Formula & Symmetry & Case & Theory & Mean atomic volume [Å³/atom] & lab value \\
\hline
TlSnTeBr & R3m, rhombohedral & - & r2SCAN+rVV10 & 34.3 & - \\
CaRuSn & P4/nmm, tetragonal & - & r2SCAN+rVV10 & 23.4 & - \\
BaTi2P2O & P4/mmm & - & DFT-PBEsol & 18.2 & - \\
Li2AuAl & F-43m, cubic & - & DFT (r2SCAN) & 14.7 & - \\
Cs3AgO & P63/mmc, hexagonal & - & r2SCAN+rVV10 & 37.9 & - \\
HgAlCl4 & P-1 & - & r2SCAN+rVV10 & 26.4 & - \\
sulvanite-type Cu3TaS4 & P-43m & - & r2SCAN+rVV10 & 20.2 & - \\
Ni2Zn2Al & I4/mmm & - & DFT (r2SCAN) & 12.1 & - \\
Cu2Ge2SiAs4 & I-4m2, tetragonal & - & DFT (r2SCAN) & 21.0 & - \\
RbInS2 & I-42d, tetragonal & - & r2SCAN+rVV10 & 29.4 & RbInS2 (C2/c): volume = 29.33 Å³/atom (diffraction) \\
Lu2HBr2 & R-3m, rhombohedral & - & r2SCAN+rVV10 & 22.1 & - \\
AgCuO2 & C2/m, monoclinic & - & r2SCAN+rVV10 & 11.6 & AgCuO2 (R-3m): volume = 12.39 Å³/atom (diffraction) \\
sulfur monobromide & Aea2, orthorhombic & - & r2SCAN+rVV10 & 28.6 & volume = 30.02 Å³/atom (diffraction) \\
LiTiTe2 & P-3m1, trigonal & - & r2SCAN+rVV10 & 23.6 & - \\
SiAsH & P3m1, trigonal & - & DFT-PBEsol & 19.5 & - \\
KB5C & Pmc21, orthorhombic & - & DFT (r2SCAN) & 10.0 & - \\
silver(I) orthoborate & R32, rhombohedral & - & DFT (r2SCAN) & 13.4 & volume = 13.59 Å³/atom (diffraction) \\
LiY3SiS7 & P63, hexagonal & - & DFT (r2SCAN) & 20.0 & - \\
Si-wadeite (potassium tetrasilicate) & - & - & r2SCAN+rVV10 & 11.9 & volume = 12.00 Å³/atom (diffraction) \\
Ag2PtBr6 & C2/m, monoclinic & - & r2SCAN+rVV10 & 26.4 & - \\
ThCoAsN & P4/nmm, tetragonal & - & DFT (r2SCAN) & 17.1 & - \\
PbBi2Po4 & R-3m, rhombohedral & - & optB86b-vdW & 36.4 & - \\
CsRbK2(O2)2 & P-3m1, trigonal & - & DFT (r2SCAN) & 20.6 & - \\
Mg3Ag12Hg3Ga2 & R32, rhombohedral & - & DFT-PBEsol & 17.7 & - \\
Th2PON & Amm2, orthorhombic & - & DFT (r2SCAN) & 20.3 & - \\
RbIn2Ga2P2 & Immm, orthorhombic & - & DFT (r2SCAN) & 27.4 & - \\
CaPd2P2 & I4/mmm, tetragonal & - & r2SCAN+rVV10 & 16.5 & - \\
Sc2Nb6C7 & P4332, cubic & non-spin-polarized & DFT (r2SCAN) & 12.3 & - \\
NBT & Pc, monoclinic & - & DFT (r2SCAN) & 11.7 & - \\
NaIrS2 & P-3m1, trigonal & - & DFT (r2SCAN) & 17.9 & - \\
KCd4As3 & R-3m & - & r2SCAN+rVV10 & 25.8 & volume = 25.91 Å³/atom (200 K, diffraction) \\
CsClF & I4/mmm, tetragonal & - & hybrid DFT (HSE06) & 29.7 & - \\